First-principles data

We ran DFT-r2SCAN on SrYMgTaO₆ [P2₁] and found that its density ρ is 6.49 g/cm^3, its energy above the convex hull of competing phases is 18 meV per atom and its cohesive energy (E_coh) is 6.66 eV/atom.
We ran r2SCAN+rVV10 on the (100) GaAlSb₂ surface [P4̄m2] and found that its γ_surf is 0.73 J m⁻².
We ran DFT-r2SCAN on ScGaS₃ [Pnma] and found that its density ρ is 3.04 g/cm^3, its energy above the convex hull of competing phases is 3 meV per atom and its cohesive energy (E_coh) is 4.65 eV/atom.
When CdAl₃PbAs₅ [P1] is calculated with DD-r2SCANH with spin-orbit coupling, the calculated VBM–CBM gap is 1.11 eV.
We ran DFT-r2SCAN on CaAg3F6 [Cmmm] and found that its cell volume per atom is 15.8 Å³/atom.
When the (100) surface of SbAs3O9 [P21/c] is calculated with DFT-r2SCAN, the γ_surf is 0.35 J m⁻².
We ran r2SCAN+rVV10 on Mg₂HfTe₄ [P4₁22] and found that its modulus of rigidity is 16 GPa and its Young's modulus of elasticity is 44 GPa.
When YWN₃ [Pnma] is calculated with DFT-HSE06, the calculated minimum direct energy gap is 3.20 eV and the calculated electronic band gap Eg with SOC included is 3.09 eV.
We ran DFT-r2SCAN on La₂CuGaO₆ [P2₁/c] and found that its density ρ is 7.22 g/cm^3, its energy above the convex hull of competing phases is 10 meV per atom and its cohesive energy (E_coh) is 5.77 eV/atom.
When Ce₂Hf₅N₉ [C2/m] is calculated with DFT-r2SCAN, the modulus of rigidity is 134 GPa and the Young's modulus of elasticity is 329 GPa.
When NaSbTe2 [P-3m1] is calculated with DFT-HSE06, the calculated VBM–CBM gap is 1.04 eV. Experimentally, NaSbTe2 (alloy, Fm-3m) has a band gap of 0.47 eV.
We ran r2SCAN+U on Fe₅V(PO₄)₆ [R3] and found that its net magnetic moment μ is 0.14 μB per atom.